Calculated properties

Task: estimate the rVV10 result for rhombohedral Hf$_{2}$PSe$_{2}$ (R-3m).
Answer: lowest optical phonon frequency at Γ (imaginary shown as negative) 69.87 1/cm

Task: estimate the LAK result for the (110) surface of LiAlO2 (I41/amd) (9.6 Å film) (remark: doubtful: it includes the strain energy of another functional's geometry).
Answer: surface energy 2.19 J/m^2

Task: estimate the DFT-r2SCAN result for hexagonal CuGe (P6$_{3}$/mmc).
Answer: N(E) within ~0.2 eV of E$_{F}$ 0.327 states/eV per atom and ⟨v$_{F}$⟩ 11.18 10⁵ m/s

Task: estimate the r²SCAN+D4 result for a (010)-oriented surface of monoclinic GaCd$_{2}$AgSe$_{4}$ (Cm) (4.2 Å thick film).
Answer: electron affinity χ 3.71 eV

Task: estimate the PET-OMat-S (machine-learned potential) result for a (110)-oriented surface of half-Heusler SnCoTa (10.4 Å thick film).
Answer: surface energy 2.04 J/m^2

Q: What does DFT-r2SCAN give for Mo$_\text{Ir}$ in L10 IrV (P4/mmm) (1/16 substitution)?
A: The lattice constant a is 2.748 Å, the unit-cell parameter c is 3.637 Å, the average distance from the dopant site to its 12 nearest neighbors is 2.758 Å and the change in average atomic volume is 0.679 %.

Task: estimate the DFT-r2SCAN result for V$_\text{O}^{×}$ (next to 2 In and 1 Sb) in orthorhombic In$_{2}$MoSbO$_{8}$ (Cmmm) (24 atoms/cell) (remark: not the ground state).
Answer: calculated largest energy gap near the Fermi level 0.547 eV and calculated ε(lowest unoccupied) − ε(highest occupied) 0.316 eV

Task: estimate the DFT-PBEsol result for a (010)-oriented surface of monoclinic Bi$_{5}$Y$_{6}$Te (C2/m) (13.2 Å thick film).
Answer: surface energy 1.09 J/m^2

Task: estimate the DFT-PBEsol result for L12 GaNi$_{3}$.
Answer: mean atomic volume 11.0 Å³ per atom

Q: What does DFT-PBEsol give for tetragonal Fe$_{2}$LaKO$_{6}$ (P4/mmm) (remark: doubtful)?
A: The electron spin polarization in an energy window around E$_{F}$ is -32.57 %.

Q: What does DFT-PBEsol give for monoclinic Al$_{2}$In$_{2}$BAs$_{2}$P$_{3}$ (Cm)?
A: The m$_{e}$* is 0.38 mₑ.

Task: estimate the HSE12s result for Ba$_\text{Sr}$ in tetragonal Pd$_{7}$ScSr$_{2}$P$_{3}$ (I-4m2) (1/4 substitution).
Answer: N(E) within ~0.4 eV of E$_{F}$ 0.342 states/eV per atom

Q: What does DFT (LDA) give for a (010)-oriented surface of orthorhombic SnAg$_{2}$Se$_{3}$ (Fdd2) (12.8 Å thick film)?
A: The E$_{vac}$ − E$_{VBM}$ is 5.32 eV.

Q: What does DFT-r2SCAN give for InBi (P-6m2)?
A: The mean atomic volume is 29.4 Å³ per atom.
Measurements on InBi (P4/nmm) find a volume of 29.88 Å³/atom (diffraction).

Q: What does DFT-PBEsol give for a (010)-oriented surface of monoclinic Ag$_{2}$Ca$_{3}$Ge$_{4}$ (C2/m) (8.7 Å thick film)?
A: The E$_{vac}$ − E$_{F}$ is 3.60 eV.

Task: estimate the DFT-HSE06 result for Cd$_\text{Ag}$ (site 1 of 4) in monoclinic Al$_{7}$Ag$_{5}$ (Pm) (1/10 substitution).
Answer: substitution energy E$_{sub}$ 0.54 eV

Task: estimate the DFT-r2SCAN result for Mo$_\text{Ta}^{×}$ (site 2 of 2) in orthorhombic Mo$_{5}$Ta$_{3}$ (Cmmm) (32 atoms/cell).
Answer: average outward displacement of the defect's nearest neighbors -0.023 Å and largest host-atom relaxation distance 0.025 Å

Task: estimate the BEEF-vdW result for monoclinic Ti$_{3}$Se$_{3}$S$_{2}$Te (Cm).
Answer: mean atomic volume 23.9 Å³ per atom

Task: estimate the DFT-PBEsol result for V$_\text{Ba}^{×}$ in tetragonal TaCo$_{2}$LaBa$_{2}$O$_{8}$ (P4/mmm) (28-atom supercell, elemental reference states).
Answer: defect formation enthalpy ΔH$_{f}$ 5.37 eV

Task: estimate the DFT-PBEsol result for the (010) surface of RbCo3O6 (C2/m) (4.2 Å film).
Answer: average nearest-neighbor distance ⟨d$_{NN}$⟩ 1.866 Å, distance between the top and bottom atomic planes of the slab 2.732 Å and minimum atomic pair distance r$_{min}$ 1.718 Å

Task: estimate the r²SCAN+D3(BJ) result for In$_\text{Sn}$ (site 4 of 5) in trigonal Sn$_{5}$S$_{4}$Se$_{6}$ (P3m1) (1/15 substitution).
Answer: lattice constant a 3.752 Å, unit-cell parameter c 30.66 Å, average distance from the dopant site to its 6 nearest neighbors 2.696 Å and change in average atomic volume -0.103 %

Q: What does TM give for a neutral Ta vacancy in TiTaAl4 (I-4m2) (24-atom cell)?
A: The N(E) within ~0.4 eV of E$_{F}$ is 0.433 states/eV per atom.

Q: What does MGGAC give for a (010)-oriented surface of orthorhombic ScYSb$_{2}$ (Pmmn) (12.0 Å thick film)?
A: The N(E) within ~0.2 eV of E$_{F}$ is 0.078 states/eV per atom.

Task: estimate the optPBE-vdW result for cubic CuNiMg$_{2}$ (Fm-3m).
Answer: lowest optical phonon frequency at Γ (imaginary shown as negative) 109.3 1/cm